Calculated properties

With G0W0@r2SCAN, with the vacuum from r2SCAN, we obtain for the (100) surface of pseudocubic Si₃P₄ [No. 215] a G0W0 ionization potential of 5.89 eV and an electron affinity χ at the G_0W_0 level of 4.73 eV.
With r2SCAN+rVV10, we obtain for the (010) surface of NbTe₃ [No. 63] a surface energy of 0.2 J/m2.
With r2SCAN, we obtain for BaNi₂Zn₉ [No. 141] a bulk elastic modulus of 82 GPa.
Calculations on IrSbS [No. 29] with r2SCAN+rVV10 yield a −ΔE_rxn for O₂ uptake of 3.78 eV per molecule and an O₂ uptake by weight in the first reaction step of 9.2 %.
With r2SCAN, we obtain for the (100) surface of Sr₃Ir₂O₇ [No. 13] an IP of 2.2 eV.
With r2SCAN, we obtain for HoCuAl [No. 189] an elastic shear modulus of 46 GPa and a modulus of elasticity of 118 GPa.
Calculations on Hf₂ZrSi₂ [No. 127] with r2SCAN yield an elastic shear modulus of 99 GPa and a modulus of elasticity of 242 GPa.
With r2SCAN, we obtain for quaternary Heusler MnFeCoGa [No. 216] (remark: the magnetic order is undecided) a total magnetic moment per atom of 0.0 μ_B/atom. As measured, MnFeCoGa (F-43m) has a saturation moment per atom of 0.8025 μB (5 K, SQUID magnetometry).